First-principles data

r²SCAN predicts that ScAgSe2 in P3m1 (same cell size and shape as ScAgS2) has a mean NN distance of 2.507 Å and an average Se-site bond length (first coordination sphere) of 2.598 Å.
r²SCAN predicts that ZrNi2P2 in I4/mmm ((100) biaxial strain, ε∥ = +1%, ε⊥ = 0) has a mean NN distance of 2.358 Å, a shortest bond length from Ni to its first coordination sphere of 2.232 Å and a longest Ni–neighbour distance in the first coordination sphere of 2.243 Å.
r²SCAN predicts that Zr2C (dizirconium carbide) in P-3m1 (same cell size and shape as Nb2C) has a mean NN distance of 2.210 Å and a ⟨d⟩ from the Zr site to its 3 NNs of 2.210 Å.
HSE06 gives In2C3N6 in C2/m (+3% [100] uniaxial strain, lateral dimensions fixed) a mean NN distance of 1.383 Å, a shortest bond length from C to its first coordination sphere of 1.181 Å and a longest C–neighbour distance in the first coordination sphere of 1.272 Å.
r²SCAN gives BaSeI in Immm (same cell size and shape as BaTeI) a mean NN distance of 3.143 Å and an average Se-site bond length (first coordination sphere) of 2.397 Å.
r2SCAN+rVV10 gives tetradymite Bi2Te2S (shear strain of +2.4% between the [11-20] and [0001] directions) a mean NN distance of 3.009 Å, a shortest bond length from Te to its first coordination sphere of 3.027 Å and a longest Te–neighbour distance in the first coordination sphere of 3.034 Å.
r²SCAN predicts that ordered Hg0.5Cd0.5S in Cm (same cell size and shape as HgZnS2) has a mean NN distance of 2.432 Å and a ⟨d⟩ from the Cd site to its 4 NNs of 2.475 Å.
r²SCAN predicts that A15 Fe in Pm-3n (+2.4% biaxial strain in the (001) plane, other dimensions held) has a mean NN distance of 2.386 Å, a shortest bond length from Fe to its first coordination sphere of 2.289 Å and a longest Fe–neighbour distance in the first coordination sphere of 2.860 Å.
r²SCAN gives In2GaAsBi2 in Imm2 (on the lattice of In2GaAsSb2) a mean NN distance of 2.603 Å and a ⟨d⟩ from the Bi site to its 4 NNs of 2.801 Å.
r²SCAN gives LiAg4H5 in I4/m (same cell size and shape as LiAg4F5) a mean NN distance of 1.901 Å and an average H-site bond length (first coordination sphere) of 2.066 Å.
r²SCAN gives SrPbF6 (strontium hexafluoroplumbate) in Fm-3m (same cell size and shape as SrThF6) a mean NN distance of 2.159 Å and a ⟨d⟩ from the Pb site to its 6 NNs of 2.103 Å.
r²SCAN gives LaScCS in R3m (on the lattice of YScCS) a mean NN distance of 2.463 Å and a ⟨d⟩ from the La site to its 6 NNs of 2.709 Å.
r²SCAN gives HfPb2GeO8 in Cmm2 (same cell size and shape as HfSn2GeO8) a mean NN distance of 1.945 Å and a ⟨d⟩ from the Pb site to its 6 NNs of 2.115 Å.
r²SCAN gives Cd2ThS4 in Cmmm (on the lattice of Ca2ThS4) a mean NN distance of 2.831 Å and a ⟨d⟩ from the Cd site to its 6 NNs of 2.889 Å.
r²SCAN predicts that Au2O3 (gold(III) oxide) in Fdd2 (remark: doubtful: two programs disagree under PBEsol) has a mean NN distance of 1.984 Å, an a-axis lattice constant of 10.56 Å, a b-axis lattice constant of 12.89 Å and a ⟨d⟩ from the Au site to its 4 NNs of 2.023 Å. When Au2O3 (Fdd2) is measured, a = 10.52, b = 12.827, c = 3.838 Å (diffraction, on the paper's own axes).
r²SCAN gives Ti4BN3 in Pm-3m (same cell size and shape as Hf4BN3) a mean NN distance of 2.296 Å and a ⟨d⟩ from the Ti site to its 6 NNs of 2.296 Å.
r²SCAN gives Na4AuIBrCl in P2/m (+1.6% [001] uniaxial strain, lateral dimensions fixed) a mean NN distance of 2.953 Å, a shortest bond length from Au to its first coordination sphere of 3.041 Å and a longest Au–neighbour distance in the first coordination sphere of 3.078 Å.
r²SCAN predicts that ordered AlAs0.5Sb0.5 in P3m1 ((0001) biaxial strain, ε∥ = +1%, ε⊥ = 0) has a mean NN distance of 2.536 Å, a shortest bond length from Al to its first coordination sphere of 2.481 Å and a longest Al–neighbour distance in the first coordination sphere of 2.684 Å.
r2SCAN+rVV10 gives MoTe2 (molybdenum ditelluride) in P-6m2 ((0001) biaxial strain, ε∥ = +3%, ε⊥ = 0) a mean NN distance of 2.746 Å, a shortest bond length from Mo to its first coordination sphere of 2.746 Å and a longest Mo–neighbour distance in the first coordination sphere of 2.746 Å.
HSE06 predicts that Mg2CuAlSe4 in I-42m (+3% biaxial strain in the (100) plane, other dimensions held) has a mean NN distance of 2.496 Å, a shortest bond length from Se to its first coordination sphere of 2.436 Å and a longest Se–neighbour distance in the first coordination sphere of 2.616 Å.
r²SCAN predicts that Ba2Sr3Pd in Immm ((001) biaxial strain, ε∥ = -2.4%, ε⊥ = 0) has a mean NN distance of 3.442 Å, a shortest bond length from Ba to its first coordination sphere of 4.350 Å and a longest Ba–neighbour distance in the first coordination sphere of 4.777 Å.
r²SCAN gives YCu3As2 in P-3m1 (same cell size and shape as YCu3P2) a mean NN distance of 2.467 Å and a ⟨d⟩ from the As site to its 3 NNs of 2.373 Å.
r²SCAN gives Ge3SiO8 in Immm (on the lattice of Sn3SiO8) a mean NN distance of 1.941 Å and a ⟨d⟩ from the Ge site to its 6 NNs of 2.015 Å.
HSE06 predicts that wurtzite zinc sulfide in P63mc (shear strain of +2.25% between the [1-100] and [0001] directions) has a mean NN distance of 2.346 Å, a shortest bond length from S to its first coordination sphere of 2.345 Å and a longest S–neighbour distance in the first coordination sphere of 2.354 Å.
HSE06 gives Ba3SrTa2O9 in P-3m1 ((10-10) biaxial strain, ε∥ = +2.4%, ε⊥ = 0) a mean NN distance of 2.174 Å, a shortest bond length from Sr to its first coordination sphere of 2.436 Å and a longest Sr–neighbour distance in the first coordination sphere of 2.468 Å.
r²SCAN gives ordered NiAl0.5Ga0.5 in P4/mmm (same cell size and shape as Pd2AlGa) a mean NN distance of 2.650 Å and a ⟨d⟩ from the Ni site to its 8 NNs of 2.650 Å.
r²SCAN predicts that Ga3AlN2P2 in P3m1 (same cell size and shape as Ga3AlN2As2) has a mean NN distance of 2.104 Å and a ⟨d⟩ from the P site to its 4 NNs of 2.323 Å.
r²SCAN gives ordered In0.4Al0.6N in R-3m (+2% [11-20] uniaxial strain, lateral dimensions fixed) a mean NN distance of 2.110 Å, a shortest bond length from In to its first coordination sphere of 2.287 Å and a longest In–neighbour distance in the first coordination sphere of 2.289 Å.
r²SCAN predicts that Nb2WSi6 in C222 (same cell size and shape as V2WSi6) has a mean NN distance of 2.481 Å and a ⟨d⟩ from the Nb site to its 10 NNs of 2.591 Å.
r²SCAN gives Sc2Ga3N5 in Imm2 (on the lattice of Sc2Al3N5) a mean NN distance of 1.949 Å and a ⟨d⟩ from the Ga site to its 4 NNs of 1.931 Å.
r²SCAN predicts that HfAl2Mn3 in P4/mmm (shear strain of +1.8% between the [100] and [001] directions) has a mean NN distance of 2.660 Å, a shortest bond length from Hf to its first coordination sphere of 2.845 Å and a longest Hf–neighbour distance in the first coordination sphere of 3.288 Å.
r²SCAN gives BaMgPd2Zn2 in P-3m1 ((11-20) biaxial strain, ε∥ = +1%, ε⊥ = 0) a mean NN distance of 2.789 Å, a shortest bond length from Pd to its first coordination sphere of 2.569 Å and a longest Pd–neighbour distance in the first coordination sphere of 2.899 Å.